Meep, on PBEsol gives the bismuth tantalum niobium oxide Bi4Ta6Nb12O13 in P4/mmm (gap: HSE06) a mask's difference in best focus between two pitches of 8.9 nm and a contrast of the mask's dense lines of 93.2 %.
DFT-r2SCAN gives gallium vanadate (GaVO4) in P3121 a volume of 15 Å³ per atom.
r²SCAN+U predicts that CrNbO4 in Pbcn has a shear modulus of 112 GPa and a Young's modulus of 292 GPa. Measurements on CrNbO4 (alloy, P42/mnm) find a shear modulus of 100 GPa and a Young's modulus of 253 GPa.
phonons alone in r²SCAN, at 300 K gives LaY2Al9 intermetallic in R-3m a mean free path of electrons at 300 K in r2SCAN, with any correction for spin-orbit coupling of 6.8 nm and a phonon-limited resistivity at 300 K of 33.32 μΩ cm.
HSE06 with independent particles, at 589 nm predicts that Be2Ge5N8 in P21/m (wavelength: 589) has a refractive index at 589 nm, if that lies below the direct gap, on HSE06's bands of 2.16 and a birefringence at 589 nm, if that lies below the direct gap, on HSE06's bands of 0.055.
DFT-r2SCAN predicts that the platinum zinc silicide Pt4ZnSi3 in Pmn21 has a phonon-limited resistivity at 300 K along the best direction in r2SCAN of 27.82 μΩ cm, a ratio of the highest to the lowest resistivity by direction in r2SCAN of 2.71, a phonon-limited resistivity at 77 K by Ziman's formula in r2SCAN of 8.77 μΩ cm, a rise of the phonon-limited resistivity with temperature at 300 K in r2SCAN of 0.358 % per K, a Drude lifetime of the electrons at 300 K in r2SCAN of 12.7 fs and a plasma energy in r2SCAN of 2.87 eV.
DFT-r2SCAN predicts that Ac4OsCI2 in P-3m1 has a density of 8.46 g/cm³, an energy above competing phases of 70 meV/atom, a cohesive energy of 4.77 eV/atom and a states at Fermi level of 0.40 per eV per atom.
DFT-r2SCAN predicts that the (132) surface plane of thortveitite-type lutetium pyrosilicate has a surface energy of 1.4 J/m².
DFT-r2SCAN gives the (102) surface plane of chalcopyrite cadmium tin phosphide in I-42d a surface energy of 0.7 J/m².
PBEsol+DMFT at 600 K with no U on the anions, paramagnetic, at long wavelengths predicts that iron(II) oxide (FeO) in Immm (double counting: following, bands: pbesol, kelvin: 600, wavelength: 633) has a long-wave refractive index by DMFT of 2.07. In the lab, FeO (cubic, Fm-3m) shows a refractive index of 2.32 (at 589 nm, 298 K).
r²SCAN+rVV10 gives the lithium magnesium platinum telluride Li3MgPt4Te4 in P-43m a ratio of the second-greatest to the greatest of the three principal plasma energies of 1, a share of sunlight that a flat surface absorbs of 50 %, a transmittance of daylight through a film 10 nm thick of 62 %, a plasmonic quality −ε1/ε2 at 633 nm of 0.00, a reflectance at 633 nm of 30 % and a contrast of the reflectance between polarisations at 633 nm of 0 points.
DFT-HSE06 gives Ba3(AsO4)2 in R-3m an electronic permittivity of 3.16, a lowest optical vibration at Γ of 44 cm⁻¹ and a highest vibration at Γ, with the longitudinal shift of 912 cm⁻¹.